Computed values

[SCAN] β-Si3N4 (P63/m): volume = 10.3 Å³ per atom [lab value: volume = 10.40 Å³/atom (295 K, diffraction)]
[r²SCAN+D3(BJ)] AgF (I4/mmm): volume = 15.1 Å³ per atom [lab value: AgF (Fm-3m): volume = 14.89 Å³/atom (diffraction)]
[r²SCAN] AlAs (Pa-3): volume = 21.2 Å³ per atom [lab value: AlAs (F-43m): volume = 22.67 Å³/atom (diffraction)]
[PET-OMat-S+D3(BJ) (machine-learned potential)] ordered Sc0.8In0.2N (I4/mmm), ε_[110] = +1%, uniaxial: volume = 11.6 Å³ per atom
[PBE] Cs3MgCl5 (I4/mcm): volume = 38.2 Å³ per atom
[MACE-MPA-0 (machine-learned potential)] Hf3Ru2CoAs3 (Amm2): volume = 15.9 Å³ per atom
[PET-OMat-S (machine-learned potential)] Ba2Zr2Ti3O12 (R-3): volume = 13.2 Å³ per atom
[PET-OMat-S (machine-learned potential)] RuNiCu3 (I4mm), -2.4% biaxial strain in the (110) plane: volume = 11.9 Å³ per atom
[PET-MAD-S 1.6 (machine-learned potential)] ZrSi2O6 (C2), ε_[010] = +2.4%, uniaxial: volume = 15.9 Å³ per atom
[SevenNet-0 (machine-learned potential)] ordered PbS0.5Se0.5 (R-3m): volume = 28.6 Å³ per atom
[PET-OMAD-S (machine-learned potential)] TaNbN2 (P-6), -4.5% uniaxial strain along [0001]: volume = 11.0 Å³ per atom
[r²SCAN] Sr2NiTeO6 (I4/m) (remark: not the ground state): volume = 12.4 Å³ per atom [lab value: Sr2NiTeO6 (C2/m): volume = 12.34 Å³/atom (diffraction)]
[LAK] ordered Sn0.5Ge0.5Pb2 (P3m1): volume = 41.0 Å³ per atom
[r²SCAN+rVV10] ordered PbGe0.25Sn0.75 (Cm): volume = 36.3 Å³ per atom
[GFN1-xTB (tight binding)] SnBi2Te4 (I-4m2): volume = 30.3 Å³ per atom
[PBEsol] Ba10InAl10Bi (Pmm2), +2.4% biaxial strain in the (001) plane: volume = 32.4 Å³ per atom
[MACE-MPA-0 (machine-learned potential)] CoPd (P-6m2): volume = 13.4 Å³ per atom
[PBEsol] RuIn3 (P42/mnm), ε_[001] = -1.5%, uniaxial: volume = 21.9 Å³ per atom
[r²SCAN] HfPdAl (F-43m): volume = 19.6 Å³ per atom
[SevenNet-0 (machine-learned potential)] Ti2MoN3 (P-3m1): volume = 9.8 Å³ per atom
[PET-OMat-S (machine-learned potential)] GaNbCGe (P3m1), at a pressure of 1.5 GPa: volume = 16.3 Å³ per atom
[PBEsol] TiNbN2 (P4/mmm), -0.75% biaxial strain in the (001) plane: volume = 10.0 Å³ per atom
[r²SCAN] pyrite-type RuS2 (Pa-3), biaxial ε∥ = -1.5%, (001) plane: volume = 14.5 Å³ per atom [lab value: unstrained RuS2 (Pa-3): volume = 14.72 Å³/atom (diffraction)]
[PET-OMat-S (machine-learned potential)] Ti3C2Si (P63/mmc), ε_[1-100] = +0.5%, uniaxial: volume = 12.1 Å³ per atom [lab value: unstrained Ti3C2Si (P63/mmc): volume = 11.96 Å³/atom (diffraction)]
[Stillinger-Weber (force field)] 4H-ZnS, input structure in space group P63mc: volume = 19.7 Å³ per atom [lab value: volume = 19.81 Å³/atom (4-layer polytype, diffraction)]
[CHGNet 0.3.0 (machine-learned potential)] PdNi (P-6m2): volume = 13.4 Å³ per atom
[SevenNet-0+D3(BJ) (machine-learned potential)] MnCl2 (P42/nmc) (remark: not the ground state; doubtful: it relaxed to a cell whose proportions differ from the given one's by over 8%): volume = 25.9 Å³ per atom
[PBE] NbMo (Pm-3m): volume = 17.0 Å³ per atom
[r²SCAN] Pb3HfNb2O9 (Cmmm), biaxial ε∥ = -2.4%, (001) plane: volume = 13.1 Å³ per atom
[LAK] ordered Sn0.25Ge0.125Si0.625 (Cmm2): volume = 24.5 Å³ per atom
[PBE+D3(BJ)] trigonal Se (P3221), ε_[11-20] = +1.6%, uniaxial: volume = 24.4 Å³ per atom [lab value: unstrained Se (P3121): volume = 27.26 Å³/atom (diffraction)]
[PBE] AlVC2 (P3m1), +1% biaxial strain in the (0001) plane: volume = 11.5 Å³ per atom